First-principles data

Formula & Space group & Case & Method & Remark & Result & experiment \\
\hline
SnGe2Se3 & P3m1 & - & PBEsol & - & unit cell dimension a 4.005 Å; lattice constant c 10.01 Å; D_calc 5.981 g/cm3; average distance from each atom to its closest neighbor 2.754 Å; closest atom–atom distance 2.706 Å & - \\
Ta2NbN3 & P3 & Sb substituting for Ta (site 4 of 4), 8.33% Sb & PBEsol & - & unit cell dimension a 5.217 Å; lattice constant c 5.848 Å; average distance from the dopant site to its 6 nearest neighbors 2.307 Å; ΔV/V (per-atom volumes) 2.188 % & - \\
monoclinic ordered In₀.₅Ga₀.₅As₀.₅Sb₀.₅ & Pm & S incorporated on the Sb sublattice (SSb) (next to 3 Ga and 1 In), doped with 25% sulfur & PBEsol & - & unit cell dimension a 6.044 Å; lattice parameter b 4.276 Å; lattice constant c 8.582 Å; average distance from the dopant site to its 4 nearest neighbors 2.537 Å; ΔV/V (per-atom volumes) -2.230 % & - \\
tetragonal ordered Hf₀.₅Zr₀.₅N & P4/mmm & - & PBEsol & - & unit cell dimension a 3.199 Å; lattice constant c 4.520 Å; D_calc 10.69 g/cm3; average distance from each atom to its closest neighbor 2.260 Å; closest atom–atom distance 2.260 Å & - \\
trigonal ordered CdS₀.₅Se₀.₅ & P3m1 & - & PBEsol & - & unit cell dimension a 4.215 Å; lattice constant c 6.884 Å & - \\
orthorhombic ordered Ge₀.₂₅Si₀.₇₅O₂ & Immm & Al incorporated on the Si sublattice (AlSi) (site 2 of 2), substituted fraction x = 1/9 & PBE & - & unit cell dimension a 5.516 Å; lattice parameter b 6.059 Å; lattice constant c 6.144 Å; average distance from the dopant site to its 6 nearest neighbors 1.888 Å; ΔV/V (per-atom volumes) 1.147 % & - \\
hexagonal HfMoN₂ & P6̄m2 & Na incorporated on the Hf sublattice (NaHf), substituted fraction x = 1/9 & r2SCAN & - & unit cell dimension a 2.944 Å; lattice constant c 5.776 Å; average distance from the dopant site to its 6 nearest neighbors 2.363 Å; ΔV/V (per-atom volumes) -0.592 % & - \\
cubic Zr₄Pd₂O & Fd3̄m & - & PBEsol & - & unit cell dimension a 12.38 Å & a = 12.462 Å (cubic eta-carbide type, powder, 300 K, synchrotron XRD) \\
Nb3B2 & P4/mbm & W substituting for Nb (6-fold site), 1 in 18 & PBE & - & unit cell dimension a 6.200 Å; lattice constant c 3.291 Å; average distance from the dopant site to its 6 nearest neighbors 2.446 Å; ΔV/V (per-atom volumes) -0.567 % & - \\
hexagonal TaTe₂ & P6₃/mmc & P incorporated on the Te sublattice (PTe), substituted fraction x = 1/16 & PBE+D3(BJ) & doubtful: the cells may differ in a second way, such as a distortion that only some of them made, so their differences needn't come from the stated change & unit cell dimension a 3.631 Å; lattice constant c 12.96 Å; ΔV/V (per-atom volumes) -1.576 % & - \\
fluorite-type Al₂Cu & Fm3̄m & - & PBEsol & - & unit cell dimension a 5.720 Å & - \\
NaBaSrO6Cl & F-43m & Ca substituting for Na, 1 in 4 & PBEsol & - & unit cell dimension a 7.940 Å; average distance from the dopant site to its 6 nearest neighbors 2.230 Å; ΔV/V (per-atom volumes) 1.757 % & - \\